Relaxed structures from a DFT study of α-Ga2O3 (R-3c) with Zr on 6.25% of the Ga sites (2.6×10²¹ cm⁻³); periodic array of neutral dopants, at the undoped r2SCAN lattice

They can include metastable forms, forms that only their symmetry keeps from distorting, and reference structures, such as a clean host or a free molecule. Many lattices were held, and may come from another functional.

A doped cell (Ga15ZrO24), relaxed in r2SCAN on the undoped crystal's lattice:
{"group": "R3", "cell": {"a": 9.971, "c": 13.444}, "sites": [["Ga", "3a", 0, 0, 0.1445], ["Ga", "3a", 0, 0, 0.3535], ["Ga", "3a", 0, 0, 0.6391], ["Ga", "9b", 0.0022, 0.5008, 0.3561], ["Ga", "9b", 0.0023, 0.5018, 0.8566], ["Ga", "9b", 0.0089, 0.504, 0.1431], ["Ga", "9b", 0.168, 0.829, 0.9808], ["O", "9b", 0.0005, 0.3485, 0.7511], ["O", "9b", 0.0008, 0.1511, 0.2503], ["O", "9b", 0.0138, 0.8328, 0.0825], ["O", "9b", 0.0142, 0.1809, 0.583], ["O", "9b", 0.0173, 0.6822, 0.5826], ["O", "9b", 0.1559, 0.4765, 0.5854], ["O", "9b", 0.1571, 0.1516, 0.7476], ["O", "9b", 0.1703, 0.6845, 0.0835], ["Zr", "3a", 0, 0, 0.8601]]}
